DFT results

rutile tin dioxide by PBE+D3 → calculated E_gap 0.7 eV; vs experiment: band gap 3.6 eV (tetragonal)
AuHO2 (space group Pmn21, orthorhombic) by HSE06@PBE → calculated E_gap 3.0 eV
Hf3Se8Sn (space group P-3m1, trigonal) by HSE06@PBE → calculated E_gap 1.0 eV
AlAs4GaIn2 (space group Pmm2, orthorhombic), -2.4% biaxial strain in the (100) plane, other dimensions held by HSE06 hybrid DFT → calculated E_gap 1.4 eV
Mg2STe (space group P3m1, trigonal) by DFT-LDA → calculated E_gap 1.4 eV
MgZnAl4O8 (space group Cm) by r2SCAN meta-GGA → calculated E_gap 4.1 eV
wurtzite aluminum nitride (space group P63mc, hexagonal), -1% biaxial strain in the (0001) plane by GW (G0W0 from PBE) → calculated E_gap 5.7 eV; vs experiment: unstrained AlN (wurtzite, P63mc): band gap 6.1 eV (0 K)
Al6Cu2Rh (space group C2/m, monoclinic), +1% uniaxial strain along [100] by DFT (PBE) → calculated E_gap 0.0 eV
BiCuSeTe (space group Pmc21, orthorhombic), +2% biaxial strain in the (100) plane by revPBE (remark: doubtful: so small a gap may close between the k-points) → calculated E_gap 0.1 eV
cesium silver bismuth bromide (space group P4/mmm, tetragonal), +1.5% uniaxial strain along [100] by HSE03 → calculated E_gap 0.0 eV; vs experiment: unstrained Cs2AgBiBr6 (double perovskite, Fm-3m): band gap 2.1 eV (indirect, approximate)
rock-salt ScN (space group Fm-3m), +0.5% uniaxial strain along [001] by WC → calculated E_gap 0.0 eV; vs experiment: unstrained ScN (Fm-3m): band gap 0.9 eV
stishovite (SiO2) (space group P42/mnm), -1.5% uniaxial strain along [100] by r2SCAN meta-GGA → calculated E_gap 6.2 eV; vs experiment: unstrained SiO2 (P42/mnm): optical gap 8.75 eV (single crystal, 290 K, optical absorption threshold)
GeO4Si (space group Cmmm, orthorhombic), at 4 GPa by DFT (PBE) → calculated E_gap 2.9 eV
AuCuMn2Sb2 (space group Cm, monoclinic), +1% uniaxial strain along [001] by RPBE → calculated E_gap 0.0 eV
cubic perovskite magnesium metastannate by PW91 → calculated E_gap 0.9 eV; vs experiment: MgSnO3 (phase not stated): optical gap 3.38 eV (film, direct allowed, spray-deposited from 1:1 Mg:Sn solution, annealed at 500 C, Tauc plot)
calcite-type AlBO3 (space group R-3c) by r2SCAN meta-GGA → calculated E_gap 6.9 eV
Ag6AuIn4Ni (space group Cm, monoclinic), -2% biaxial strain in the (010) plane by r2SCAN meta-GGA → calculated E_gap 0.0 eV
PdPtSi2 (space group Pmc21, orthorhombic), on the lattice of PdNiSi2 by PW91 → calculated E_gap 0.0 eV
O6Sc2SnSr (space group R32, rhombohedral), at 4 GPa by GLLB-SC → calculated E_gap 3.3 eV
Bi3SbTe6 (space group Cm, monoclinic) by PBE+D3(BJ) → calculated E_gap 0.2 eV
Al2GaInN4 (space group I-4, tetragonal), +1.2% uniaxial strain along [100] by PBE0@PBE → calculated E_gap 4.1 eV
BeTe (space group F-43m) by PBE0@PBE → calculated E_gap 3.3 eV; vs experiment: band gap 2.8 eV (indirect)
zinc-blende CdS (space group F-43m) by DFT-LDA → calculated E_gap 0.9 eV; vs experiment: band gap 2.5 eV
N2TaW (space group Pmm2, orthorhombic), Pmm2 order with 33% unlike pairs by r2SCAN meta-GGA → calculated E_gap 0.0 eV
rubidium hydroxide (space group P21/m, monoclinic), +1.5% biaxial strain in the (010) plane, other dimensions held by HSE06 hybrid DFT → calculated E_gap 4.9 eV
SiSn (space group P63mc, hexagonal) by HSE06 hybrid DFT → calculated E_gap 0.7 eV
GaIn3P4 (space group P-43m, cubic) by DFT-LDA → calculated E_gap 0.8 eV; vs experiment: In0.75Ga0.25P (P63mc): band gap 1.6 eV (nanostructure, 10 K, photoluminescence assigned to band-to-band emission)
ScInAl2O6 (space group P-3m1) by HSE06 hybrid DFT → calculated E_gap 4.6 eV
Br3ClNa4 (space group Pm-3m, cubic) by AM05 → calculated E_gap 4.3 eV
β-dimolybdenum nitride by PW91 → calculated E_gap 0.0 eV; vs experiment: Mo2N (phase not stated): band gap 0 eV (a metal, no gap)
CsKF2 (space group P4/mmm), on the lattice of CsRbF2 by GW (G0W0 from PBE) → calculated E_gap 7.9 eV
LaNbO6Pb2 (space group C2/m, monoclinic) by HSE06@PBE → calculated E_gap 3.0 eV